First-principles data

15R-ZnS(11-20) surface, film 7.6 angstroms in thickness
functional: PBE+D3
remark: doubtful: it includes the strain energy of another functional's geometry
specific surface energy: 0.68 J/m²

Ni₂GaSb(100) surface (#31), film 7.3 angstroms in thickness
functional: DFT-PBE
vacuum work function: 4.50 eV

Th2Cu (I4/mcm), (101) surface, 4.4 Å film
functional: PET-MAD-S 1.6 (machine-learned potential)
specific surface energy: 1.27 J/m²

ScInGa₂O₆ (#146), lead substitutional on indium (PbIn), substitution level 1/4
functional: DFT-PBEsol
total magnetic moment per cell: 0.926 Bohr magnetons
largest atomic spin magnetic moment: 0.211 Bohr magnetons

Li₅NCl₂(11-20) surface (#166), film 7.2 angstroms in thickness
functional: DFT-PBEsol
ionization energy: 3.53 eV

InScAl2O6 (P21/c), (010) surface, 5.1 Å film
functional: DFT-PBEsol
ionization energy: 6.30 eV

BiSbTe₃ (#12), 2D slab, 2 monolayers
functional: HSE06@PBE
ionization energy: 4.88 eV

ordered Zr₀.₂₅Ti₀.₇₅O₂(100) surface (#65), film 9.7 angstroms in thickness
functional: DFT-HSE06
electron affinity (EA): 5.30 eV

dolomite CaMgC₂O₆, neutral magnesium vacancy defect (VMg), pure-element reservoirs, 40-atom supercell
functional: DFT (LDA)
remark: doubtful: it includes the strain energy of another functional's geometry
defect formation enthalpy ΔHf: 9.93 eV

ordered Cd₀.₇₅Zn₀.₂₅Te₀.₇₅S₀.₂₅ (#160)
functional: DFT-PBEsol
cell volume per atom: 30.0 Å3/atom

Bi₃SbS₃Te₃(010) surface (#8), film 4.2 angstroms in thickness
functional: DFT-PBEsol
remark: doubtful
film thickness (nucleus to nucleus): 5.267 Å

ordered Ga₀.₆Al₀.₄As₀.₂Sb₀.₈(100) surface (#44), film 6.4 angstroms in thickness
functional: DFT-PBE
remark: doubtful: it includes the strain energy of another functional's geometry
specific surface energy: 0.52 J/m²

Fe₄Co(110) surface (#87), film 13.5 angstroms in thickness
functional: BLYP
remark: doubtful: it includes the strain energy of another functional's geometry
specific surface energy: 2.13 J/m²

ordered Si₀.₅Ge₀.₃₇₅Sn₀.₁₂₅ (#156)
functional: GFN1-xTB (tight binding)
near-Fermi-level density of states (DOS, window half-width ≈ 0.4 eV): 0.098 states/eV per atom

Si₂CGe(11-20) surface (#160), film 8.4 angstroms in thickness
functional: DFT-PBEsol
remark: doubtful
near-Fermi-level density of states (DOS, window half-width ≈ 0.2 eV): 0.295 states/eV per atom

Ti₂CN(110) surface (#123), film 4.2 angstroms in thickness
functional: PW91
vacuum work function: 3.15 eV

ordered ReSi₀.₅Ge₀.₅(100) surface (#4), film 14.6 angstroms in thickness
functional: DFT-PBE
near-Fermi-level density of states (DOS, window half-width ≈ 0.2 eV): 0.694 states/eV per atom

NbWS₂Te₂ (#156)
functional: vdW-DF-cx
remark: doubtful
near-Fermi-level density of states (DOS, window half-width ≈ 0.4 eV): 0.463 states/eV per atom

ordered In₀.₂₅Ga₀.₇₅Se, mercury substitutional on indium (HgIn) in a sheet, substitution level 1/4
functional: DFT-PBE
remark: doubtful
vacuum work function: 5.44 eV

ordered Hf₀.₅Ti₀.₅O₂(010) surface (#7), film 10.5 angstroms in thickness
functional: optB88-vdW
ionization energy: 8.24 eV

wurtzite InAs(11-20) surface (#186), film 6.4 angstroms in thickness
functional: HSEsol
remark: doubtful: the step to a band edge, which was taken from another method's bands, may not hold here
computed energy band gap: 1.62 eV
lab value: InAs (wurtzite, P63mc): band gap = 0.48 eV (nanostructure, 10 K, polarized photocurrent spectroscopy)

TiCuAl₄ (#119), neutral copper vacancy defect (VCu), supercell size: 24 atoms
functional: DFT-PBE
average displacement of first-nearest-neighbor atoms away from the defect site: -0.015 Å
maximum host-atom displacement Δr_max: 0.083 Å

WMo₂Si₆(001) surface (#21), film 6.6 angstroms in thickness
functional: PET-OMAD-S+D3(BJ) (machine-learned potential)
specific surface energy: 2.84 J/m²

dhcp Al(0001) surface, film 4.7 angstroms in thickness
functional: DFT-r2SCAN
average distance from each atom to its closest neighbor: 2.808 Å
film thickness (nucleus to nucleus): 2.361 Å
shortest interatomic distance: 2.808 Å

ordered PtSe₁.₅S₀.₅, 2D slab
functional: HSE06@PBE
computed energy band gap: 2.02 eV

TiSi(010) surface (#65), film 8.4 angstroms in thickness
functional: DFT (LDA)
remark: doubtful: it includes the strain energy of another functional's geometry
specific surface energy: 1.50 J/m²

Ti₃TlN (#221), neutral thallium vacancy defect (VTl), supercell size: 35 atoms
functional: DFT-PBE
average displacement of first-nearest-neighbor atoms away from the defect site: -0.011 Å
maximum host-atom displacement Δr_max: 0.028 Å

alpha-LaC₂
functional: DFT-PBE
near-Fermi-level density of states (DOS, window half-width ≈ 0.2 eV): 0.343 states/eV per atom
average electron speed at the Fermi level: 7.145 10⁵ m/s

WMo3S8 (Pm), sheet, 1 layer
functional: HSE06@PBE
ionization energy: 6.05 eV

B1 InN(001) surface, film 14.0 angstroms in thickness
functional: SevenNet-l3i5 (machine-learned potential)
specific surface energy: 0.62 J/m²

AlN (#216)
functional: HSE06@PBE
computed energy band gap: 4.61 eV
lab value: band gap = 5.34 eV (zincblende)

Ru
functional: DFT-PBE
cell volume per atom: 13.7 Å3/atom
lab value: volume = 13.55 Å³/atom (diffraction)